{"formula": "Pb5Ge3O11", "sg": "#143", "measured": "a = 10.19, c = 10.624 Å (ferroelectric, trigonal P3)", "xc": "SCAN", "length of lattice vector a [Å]": 10.258, "lattice constant c [Å]": 10.699}
{"formula": "delta-CsSnI3", "case": "at the r2SCAN+rVV10 geometry", "xc": "DD-RSH-CAM with spin-orbit coupling", "theoretical direct band gap [eV]": 3.18}
{"formula": "rocksalt SnTe", "sg": "#225", "measured": "volume 31.11 Å³/atom (diffraction)", "xc": "optB86b-vdW", "atomic volume [Å^3/atom]": 32.1}
{"formula": "rocksalt KBr", "measured": "static permittivity 4.7 (temperature doubtful, printed as about 20 K)", "xc": "HSE", "static dielectric constant": 5.3}